Computed values

When MgCdZn2Se4 in Pm, monoclinic is calculated with PET-MAD-S 1.6+D3(BJ) (machine-learned potential), the G_VRH is 21.78 GPa and the E_VRH is 57.84 GPa.
When WMoO4 in P-6m2 (-3% biaxial strain in the (0001) plane) is calculated with DFT (PBEsol), the theoretical lowest direct bandgap is 1.498 eV.
When ScCd2 in Fd-3m, cubic is calculated with DFT (r2SCAN), the average volume per atom is 21.8 A^3/atom.
We ran PBE+D3 on gallium antimonide (GaSb) (remark: without LO-TO splitting) and found that its highest phonon wavenumber at q = 0 (without LO–TO splitting) is 221 cm⁻¹. As measured, it has a highest zone-centre phonon of 226 cm⁻¹ (by Raman scattering, on a bulk sample).